Computed values

| Formula | Symmetry | System | Theory | Remark | V/N [Å^3/atom] | experiment |
|---|---|---|---|---|---|---|
| L12 TiPd3 | Pm-3m | +2.4% biaxial strain in the (111) plane | SevenNet-l3i5 (machine-learned potential) | - | 16 | unstrained TiPd3 (Pm-3m): volume = 13.94 Å³/atom (diffraction) |
| BaBiF6 | No. 166 | at 4 GPa | r2SCAN | - | 15 | - |
| HfTa2NbC3 | R3m | - | PET-OMat-S (machine-learned potential) | - | 13 | - |
| dry ice (carbon dioxide) | - | - | rVV10 | doubtful: two programs disagree under rVV10 | 14 | volume = 14.82 Å³/atom (150 K, diffraction) |
| O15Pb5Sb3Ta | No. 156 | - | r2SCAN | - | 13 | - |
| Ag2AlTi | No. 225 | - | TM | - | 16 | - |
| AgCdPd2 | No. 225 | - | PET-OMat-S (machine-learned potential) | - | 17 | - |
| STi2 | No. 194 | - | r2SCAN-L | - | 16 | STi2 (Pnnm): volume = 14.72 Å³/atom (diffraction) |
| Mg3CuN | Pm-3m | - | PET-OMat-S (machine-learned potential) | - | 15 | - |
| Ti5Ga6 | Cmmm | - | MACE-MPA-0 (machine-learned potential) | - | 16 | - |
| Cu2SiSrTe4 | No. 23 | - | HSE06 | - | 30 | - |
| Fr4Mg2SSe3 | No. 8 | - | PET-MAD-S 1.6 (machine-learned potential) | - | 38 | - |
| As5BGa3In | No. 160 | at 6 GPa | PBEsol | - | 20 | - |
| As4CdGa2Pb | No. 121 | - | HSE06 | - | 26 | - |
| vanadium(II) sulfide | No. 62 | (010) biaxial strain, ε = -0.8% | PBEsol | - | 13 | unstrained VS (Pnma): volume = 14.11 Å³/atom (diffraction) |
| GaNb | No. 62 | - | HSE06 | - | 16 | - |
| Co2Fe9Pt | No. 123 | - | SevenNet-0 (machine-learned potential) | doubtful: it relaxed to a cell whose proportions differ from the given one's by over 8% | 12 | - |
| BaLaNS | No. 29 | - | HSE06 | - | 28 | - |
| rock-salt RbH | Fm-3m | - | WC | - | 26 | volume = 27.50 Å³/atom (diffraction) |
| CdHgMgTe4Zn | No. 25 | uniaxial [010] strain of -1% | PET-MAD-S 1.6 (machine-learned potential) | - | 33 | - |
| Cr3Zn | No. 65 | - | HSE06 | - | 12 | - |
| Al9Fe2 | No. 14 | - | SevenNet-0 (machine-learned potential) | - | 15 | - |
| Al7P3AsSb3 | Imm2 | - | PET-OMAD-S (machine-learned potential) | - | 19 | - |
| Co4Ti5W | No. 123 | at 4 GPa | r2SCAN | - | 13 | - |
| AlGaNSb | No. 31 | - | optB88-vdW | doubtful: the cell's symmetry or starting geometry may have kept it from a lower structure | 19 | - |
| GeIn4Sc5 | No. 123 | (110) biaxial strain, ε = -3% | r2SCAN | - | 21 | - |
| NTe | No. 63 | - | rev-vdW-DF2 | - | 19 | - |
| S3Se2Zn5 | No. 8 | - | r2SCAN | - | 21 | - |
| As2BaHfO8 | No. 12 | - | MACE-MPA-0 (machine-learned potential) | - | 17 | - |
| Ru4Co5Ni | P-6m2 | - | MACE-MPA-0 (machine-learned potential) | - | 12 | - |
| C3H9BrSn | No. 11 | - | HSE06+D3 | - | 13 | - |
| Al2BIn2N5 | No. 119 | - | r2SCAN | - | 11 | - |